compound & symmetry & observed & functional & remark & result \\
\hline
mullite-type AlBO₄Pb & - & - & rVV10 & - & calculated least direct gap 2.80 eV \\
orthorhombic titanium(III) oxychloride & Pmmn, #59 & volume 17.14 Å³/atom (diffraction) & r²SCAN+rVV10 & - & volume 16.9 Å³ per atom \\
hexagonal As₂In₂Sr & P6₃/mmc, #194 & - & B3LYP & - & isotropic shear modulus 30.5 GPa; isotropic Young's modulus 74.1 GPa; isotropic Poisson's ratio 0.216; elastic constant C11 86.6 GPa; elastic constant C12 22.6 GPa; elastic constant C13 22.0 GPa \\
tetragonal B₈Cd₁₂Ge₁₇O₅₈ & P4̄, #81 & a = 14.928, c = 4.697 Å (293 K, diffraction) & revPBE & - & lattice constant a 15.285 Å; lattice constant c 4.812 Å \\
NaCl-type lanthanum nitride & - & a = 5.295 Å (NaCl type) & HSE06 & - & lattice constant a 5.288 Å \\
CsCl-type CsI & Pm-3m & C44 6.29 GPa (CsCl type, single crystal, 298 K) & MS2 & - & elastic constant C33 23.7 GPa; elastic constant C44 6.1 GPa; elastic constant C66 6.1 GPa \\
Ta2AlC MAX phase & P63/mmc & - & HSEsol & - & formation energy -0.67 eV per atom \\
rock-salt ytterbium telluride & - & zone-centre TO phonon 98 cm⁻¹ (IR) & r²SCAN & without LO-TO splitting & highest zone-center phonon 116 cm⁻¹ \\